Compound  Symmetry  System  measured  Method  Remark  Result
Ba2Rh  No. 225  -  -  GGA-PBEsol  -  density 6.276 g/cm³; average nearest-neighbour interatomic distance 3.189 Å; lattice parameter a 7.366 Å; average distance from the Ba site to its 4 nearest neighbors 3.189 Å
AlInP2  Cm  -  -  GGA-PBEsol  -  bulk elastic modulus 76 GPa
ordered Mg0.25Hg0.75Se0.25Te0.75  No. 8  -  -  r²SCAN  -  max. Γ phonon freq. (computed cell) 260.4 cm^-1
ordered In0.75Al0.25Sb0.5As0.5  No. 5  pressure: 1.5 GPa  -  optB86b-vdW  doubtful: the gap is so narrow that the bands may be crossed or inverted  computed bandgap 0.14 eV
SnSi7  R3  +3% biaxial strain in the (0001) plane  -  SCAN0  -  E_strain 17.89 meV per atom; ⟨σ∥⟩ (tension positive) 4.858 GPa
Al3As2Sb  No. 44  -  -  r²SCAN  without LO-TO splitting  highest phonon wavenumber at q = 0 (without LO–TO splitting) 354 cm^-1
AlB2-type HfB2  No. 191  +3% uniaxial deformation along [11-20]  -  GGA-PBEsol  -  lowest zone-center optical phonon frequency (negative if imaginary) 431.0 cm^-1
BaS3  No. 41  +1.2% uniaxial deformation along [010]  unstrained BaS3 (P21212): volume = 24.16 Å³/atom (diffraction)  r²SCAN  -  average volume per atom 28.6 Å^3/atom
wurtzite BP  P63mc  -  BP (F-43m): volume = 11.77 Å³/atom (diffraction)  r2SCAN+D3(BJ)  -  average volume per atom 11.5 Å^3/atom
Be4Se3O  No. 215  +2% uniaxial deformation along [110]  -  GFN1-xTB (tight binding)  -  average volume per atom 14.9 Å^3/atom
ZnN6  No. 14  +2% isotropic strain within the (001) plane  -  rVV10  -  average volume per atom 14.2 Å^3/atom
Zn2GeSeS3  Cm  -  -  r²SCAN  -  average volume per atom 22.1 Å^3/atom
MnFeInGa  No. 47  -3% biaxial strain in (010), no Poisson relaxation  -  PBEsol+DMFT  -  long-time d-shell moment in the paramagnet (maximum over sites) 3.083 μB; maximum short-time (τ = 0) d-shell moment 3.336 μB
AgCuF6  R-3  +1.2% biaxial strain in the (11-20) plane  -  r²SCAN  without LO-TO splitting  highest phonon wavenumber at q = 0 (without LO–TO splitting) 511 cm^-1
ordered Cs0.5K0.5Se0.5S0.5  No. 156  -  -  HSE  -  computed direct gap Eg,dir 2.369 eV
V8Au  No. 139  -1% isotropic strain within the (001) plane  -  HSE12  -  DOS within ~0.2 eV of EF 0.610 states/eV per atom; E_strain 2.655 meV per atom; ⟨σ∥⟩ (tension positive) -3.076 GPa